Calculated properties

DFT (r2SCAN) predicts that Ag2HgSiO4 (P212121) (no spin) has a V/N of 14.2 Å^3/atom.

r2SCANh gives Sn7GeO16 (C2) a V/N of 11.4 Å^3/atom.

When KBaPSe4 (Pnma) is measured, the volume is 30.97 Å³/atom (diffraction). r2SCAN+rVV10 gives KBaPSe4 (Pnma, #62) a V/N of 30.9 Å^3/atom.

hybrid DFT (HSE06) predicts that In5SnSb3Te (P1) has a V/N of 35.6 Å^3/atom.

Experiment gives LaAlO3 (R-3c) a volume of 10.85 Å³/atom (diffraction). DFT (r2SCAN) gives rhombohedral LaAlO3 (R-3c) a V/N of 10.9 Å^3/atom.

r2SCAN+U predicts that GeV3O9 (P-1, #2) has a V/N of 13.5 Å^3/atom.

HSE06+D3 gives SrSb2F12 (P-4m2, #115) a V/N of 16.9 Å^3/atom.

DFT (r2SCAN) gives titanium orthosilicate (TiSiO4) (F-43m, #216) a V/N of 20.5 Å^3/atom.

r2SCAN+rVV10 predicts that silver tin selenide (Ag4SnSe5) (P2_1/c, #14) has a V/N of 22.1 Å^3/atom.

r2SCAN+U predicts that Li2GeVO5 (P4/nmm) has a V/N of 10.6 Å^3/atom.

r2SCAN+rVV10 gives NbXe8I7F56 (I4) a V/N of 16.8 Å^3/atom.

DFT (r2SCAN) gives PrRh2Zn4 intermetallic (I4/mmm, #139) a V/N of 16.1 Å^3/atom.

r2SCAN+rVV10 predicts that Nb3Sb3Te4 (I-42m, #121) has a V/N of 23.9 Å^3/atom.

r2SCAN+rVV10 gives Ge3Te2S (P3m1, #156) a V/N of 24.8 Å^3/atom.

DFT (r2SCAN) gives Pr2Ni2Tl intermetallic (Cmmm, #65) a V/N of 22.7 Å^3/atom.

DFT (r2SCAN) gives Ti3Tc2Tl intermetallic (P4/mmm, #123) a V/N of 16.4 Å^3/atom.